Q: What does r²SCAN+D3(BJ) give for trigonal Mo2VS4Se2 (space group P3m1, No. 156) (remark: doubtful: it includes the strain energy of another functional's geometry)?
A: The energy of formation is -0.96 eV per atom.

Task: estimate the MGGAC result for tetragonal AuBiOSe (space group P4/nmm, No. 129) (fixed AgBiOSe cell).
Answer: computed smallest direct gap 0.812 eV

Task: estimate the DFT-PBEsol result for tetragonal CeSi2 (space group I4_1/amd, No. 141) (remark: without LO-TO splitting).
Answer: top optical phonon 435 cm⁻¹

Task: estimate the DFT-PBEsol result for Pb5Se4Te (space group I4/m).
Answer: hole mass (harmonic mean over directions) 0.122 m_e

Task: estimate the rMS-RPBEl result for tetragonal Ba2Nb5O9 (space group P4/mmm, No. 123) ((001)-plane biaxial strain: +1%).
Answer: density of states within about 0.4 eV of the Fermi level 0.189 states/eV per atom

Task: estimate the DFT-PBEsol result for orthorhombic Sn2GeC5 (space group Amm2, No. 38).
Answer: volume 12.1 Å³ per atom

Q: What does EAM (force field) give for monoclinic Co3CuNi4 (space group Cm, No. 8) (remark: without LO-TO splitting)?
A: The top optical phonon is 317 cm⁻¹.

Q: What does DFT-PBEsol give for orthorhombic NbWRu2Rh2 (space group Imm2, No. 44)?
A: The energy of formation is 0.11 eV per atom.

Task: estimate the r²SCAN+rVV10 result for orthorhombic LaPt4In (space group Cmmm, No. 65).
Answer: density of states within about 0.2 eV of the Fermi level 0.371 states/eV per atom

Q: What does r²SCAN+rVV10 give for monoclinic C7H7NO2Se4 (space group P2_1/c, No. 14) (fixed C7H7NO2S4 cell)?
A: The mean electron mass is 2.07 electron masses.

Task: estimate the r²SCAN+rVV10 result for monoclinic Be2Si2P3As (space group Pm, No. 6) (P1 ordered phase, 50% dissimilar pairs) (remark: doubtful: it includes the strain energy of another functional's geometry).
Answer: energy of formation -0.33 eV per atom

Q: What does DFT-r2SCAN give for orthorhombic Hf3Ga3Al2 (space group Pmmm, No. 47) (fixed Ti3Ga3Al2 cell)?
A: The elastic Debye temperature is 414.9 K.

Q: What does CAM-B3LYP give for monoclinic Zn2HgSe2Te (space group Cm, No. 8) (fixed Cd2HgSe2Te cell)?
A: The computed band gap is 2.94 eV.

When unstrained TiO2 (I41/amd) is measured, the volume is 11.36 Å³/atom (diffraction).
Q: What does PET-OMat-S (machine-learned potential) give for anatase TiO2 (space group I4_1/amd, No. 141) ((001)-plane biaxial strain: -1%)?
A: The volume is 11.7 Å³ per atom.

Task: estimate the DFT-HSE06 result for orthorhombic AlBiTe (space group Cmc2_1, No. 36).
Answer: density of states within about 0.2 eV of the Fermi level 0.173 states/eV per atom

Task: estimate the DFT (LDA) result for rhombohedral Cu8SF6 (space group R-3, No. 148).
Answer: computed band gap 0.00 eV